Rb2SCl6 in Fm-3m, -0.5% uniaxial strain along [111]
functional: DFT-PBEsol
calculated min. direct gap: 2.324 eV

BeCdGe2Bi4 in I-4
functional: HISS
DOS within ~0.2 eV of E$_{F}$: 0.023 states/eV per atom

ordered Al$_{0.25}$Ga$_{0.75}$Sb$_{0.75}$As$_{0.25}$ in Pm, #6
functional: DFT-HSE06
calculated E$_{gap}$: 0.45 eV

magnesium telluride in Pmmn, #59
functional: DFT-r2SCAN
lattice parameter a: 4.560 angstrom
unit-cell edge length b: 14.07 angstrom
length of lattice vector c: 6.747 angstrom
crystallographic density D$_{x}$: 3.497 g/cm³
mean nearest-neighbor separation: 2.786 angstrom
observed: MgTe (phase not stated): density = 3.86 g/cm³ (hexagonal)

ordered In$_{0.6}$Al$_{0.4}$P$_{0.6}$As$_{0.4}$ in Imm2, #44
functional: DFT-PBEsol
softest optical mode frequency at q = 0 (negative if unstable): 45.21 1/cm

Cs$_{2}$AuCl in Fm$\bar{3}$m, #225
functional: rSCAN
E$_{f}$: -1.24 eV per atom

Na7SbO6 in R3
functional: DFT-r2SCAN
softest optical mode frequency at q = 0 (negative if unstable): 75.37 1/cm
mean electronic dielectric constant ε$_{∞}$: 2.898
zero-frequency electronic refractive index (directional average): 1.702
signed birefringence (n$_{ε}$ − n$_{ω}$): -0.011

SnSiGe2 in P-4m2
functional: DFT-HSE06
volume: 24.8 Å³ per atom

potassium hydrosulfide in P2$_{1}$/m, #11
functional: DFT-HSE06
lattice parameter a: 4.405 angstrom
unit-cell edge length b: 4.955 angstrom
length of lattice vector c: 6.644 angstrom
crystallographic density D$_{x}$: 1.682 g/cm³
mean nearest-neighbor separation: 1.881 angstrom
angle between the a and c axes of the conventional cell: 100.7 °
observed: a = 4.306, b = 4.91, c = 6.538 Å (4 K, neutron powder diffraction, on the paper's own axes); KHS (B22, R-3m): density = 1.71 g/cm³

MgCdSn2P2As2 in P1, +3% uniaxial strain along [100]
functional: DFT-r2SCAN
E(ε) − E(0): 3.805 meV/atom
applied uniaxial stress (σ > 0 for tension): 1.582 GPa

SrMgPt$_{2}$Ga$_{4}$ in Amm2, #38
functional: WC
DOS within ~0.2 eV of E$_{F}$: 0.327 states/eV per atom

LaHgO$_{6}$I in P312, #149
functional: MACE-MPA-0 (machine-learned potential)
polycrystalline shear modulus in the Voigt-Reuss-Hill approximation: 25.63 GPa
Hill Young's modulus E$_{H}$: 70.61 GPa
elastic stiffness constant C$_{11}$: 154.2 GPa
elastic stiffness constant C$_{12}$: 111.9 GPa
elastic stiffness constant C$_{13}$: 65.10 GPa
elastic stiffness constant C$_{33}$: 108.5 GPa

B3NP2 in Imm2
functional: DFT-PBEsol
CBM effective mass: 0.38 mₑ

Sn$_{2}$Si$_{2}$CGe$_{3}$ in Amm2, #38, 8 GPa
functional: DFT-r2SCAN
distance from germanium to the furthest atom in its first coordination sphere: 2.533 angstrom
(V − V$_{0}$)/V$_{0}$: -8.299 %

CaAuZn$_{2}$Si in I4mm, #107, under uniaxial strain of -2.4% in the [100] direction
functional: WC
DOS within ~0.2 eV of E$_{F}$: 0.331 states/eV per atom

InScO$_{3}$ in R3c, #161
functional: DFT (LDA)
elastic stiffness constant C$_{33}$: 244.0 GPa
elastic stiffness constant C$_{44}$: 76.03 GPa
Poisson's ratio ν$_{H}$ in the Hill approximation: 0.327
longitudinal sound velocity v$_{l}$ (polycrystalline): 7.020 km s⁻¹
speed of sound (shear waves, polycrystal): 3.559 km s⁻¹
Debye temperature from elastic constants: 522.5 K

fcc gold, under uniaxial strain of -1.5% in the [001] direction
functional: EAM (force field)
volume: 16.8 Å³ per atom
observed: unstrained Au (Fm-3m): volume = 16.96 Å³/atom (diffraction)

Ga$_{5}$N$_{2}$As$_{3}$ in Imm2, #44
functional: DFT-PBEsol
softest optical mode frequency at q = 0 (negative if unstable): 58.85 1/cm

Cs$_{2}$RuO$_{2}$Cl$_{4}$ in I4/mmm, #139
functional: DFT (LDA)
CBM effective mass: 6.22 mₑ

PdIn in Pm$\bar{3}$m, #221, +2% biaxial strain parallel to (111), zero out-of-plane strain
functional: DFT (LDA)
DOS within ~0.2 eV of E$_{F}$: 0.375 states/eV per atom
average Fermi velocity: 9.426 10⁵ m/s
E(ε) − E(0): 12.44 meV/atom
mean in-plane normal stress in the tension-positive convention: 5.693 GPa

ε-tantalum nitride in P$\bar{6}$2m, #189, 8 GPa
functional: vdW-DF3-opt2
volume: 11.1 Å³ per atom
observed: TaN (P-62m) at ambient pressure: volume = 11.34 Å³/atom (diffraction)

Ti$_{7}$VC$_{4}$ in R3m, #160
functional: DFT-PBEsol
bulk modulus: 147 GPa

Ba$_{2}$SrTl$_{3}$S$_{3}$Cl$_{3}$ in Cm, #8
functional: DFT (LDA)
E$_{f}$: -1.81 eV per atom

La3AlO in Pm-3m
functional: optB88-vdW
softest optical mode frequency at q = 0 (negative if unstable): 96.07 1/cm

ordered Cd$_{0.25}$Zn$_{0.75}$S$_{0.75}$Te$_{0.25}$ in Cm, #8, under uniaxial strain of -1.5% in the [100] direction
functional: Stillinger-Weber (force field)
E(ε) − E(0): 1.634 meV/atom
applied uniaxial stress (σ > 0 for tension): -1.495 GPa

CsNaPdH$_{2}$ in R3m, #160
functional: DFT-r2SCAN
E$_{f}$: -0.19 eV per atom

PtCu$_{3}$ in Pm$\bar{3}$m, #221
functional: MS2
DOS within ~0.2 eV of E$_{F}$: 0.523 states/eV per atom
average Fermi velocity: 5.287 10⁵ m/s

Pt$_{5}$AlGe in P4/mmm, #123
functional: PET-OMat-S (machine-learned potential)
elastic stiffness constant C$_{44}$: 89.05 GPa
Poisson's ratio ν$_{H}$ in the Hill approximation: 0.338
longitudinal sound velocity v$_{l}$ (polycrystalline): 4.230 km s⁻¹
speed of sound (shear waves, polycrystal): 2.091 km s⁻¹
Debye temperature from elastic constants: 277.6 K

Nb$_{3}$Ru$_{2}$Cu in P4/mmm, #123
functional: OFR2
DOS within ~0.2 eV of E$_{F}$: 0.967 states/eV per atom

D03 Mg$_{3}$La
functional: optB88-vdW
calculated E$_{gap}$: 0.00 eV
observed: band gap = 0 eV (a metal, no gap)

lead dioxide in I4/m, #87, under uniaxial strain of -1.5% in the [110] direction
functional: CHGNet 0.3.0 (machine-learned potential)
softest optical mode frequency at q = 0 (negative if unstable): 57.55 1/cm

BaMg$_{4}$Pb$_{2}$Si in P4/mmm, #123
functional: DFT-HSE06
DOS within ~0.2 eV of E$_{F}$: 0.196 states/eV per atom
polycrystalline shear modulus in the Voigt-Reuss-Hill approximation: 26.35 GPa
Hill Young's modulus E$_{H}$: 65.44 GPa
elastic stiffness constant C$_{11}$: 77.06 GPa
elastic stiffness constant C$_{12}$: 22.44 GPa
elastic stiffness constant C$_{13}$: 28.84 GPa